First-principles data

At the HISS level, TiMnCoSn (space group F-43m) shows a calculated band gap of 1.25 eV.
According to mTASK, Na2HOBr (space group P21/m) has a calculated band gap of 7.81 eV.
According to DFT (r2SCAN), Mo5RuAgAl (space group Pmm2) has a calculated band gap of 0.00 eV.
According to vdW-DF2, wolframite-type nickel tungstate (-1.5% (100) biaxial strain) (remark: not the ground state) has a calculated band gap of 0.75 eV. Measurements on NiWO4 (P2/c) find an optical gap of 3.0 eV (from a Tauc plot that assumes an indirect gap, at room temperature, by optical absorption, on a platelet of compacted powder).
At the hybrid DFT (HSE06) level, MgPd2In3 (space group P6/mmm) shows a calculated band gap of 0.00 eV.
According to hybrid DFT (HSE06), CaRhN (space group P42/mmc) has a calculated band gap of 0.00 eV.
According to SCAN+rVV10, TlGaSSe (space group P63mc) has a calculated band gap of 0.30 eV.
At the hybrid DFT (HSE06) level, Hg3Al3S3I2Br (space group P31m) shows a calculated band gap of 1.82 eV.
At the SOGGA level, TaPdS2 (space group R-3m) (with the lattice vectors of VPdS2) shows a calculated band gap of 0.00 eV.
At the hybrid DFT (HSE06) level, Ba3MgO4 (space group P63/mmc) shows a calculated band gap of 1.71 eV.
According to DFT (PBEsol), Ti3GeO8 (space group Pmmm) (with the lattice vectors of Sn3GeO8) has a calculated band gap of 0.79 eV.
According to HSE06+D3(BJ), BiSb3S4Te2 (space group Cm) has a calculated band gap of 0.84 eV.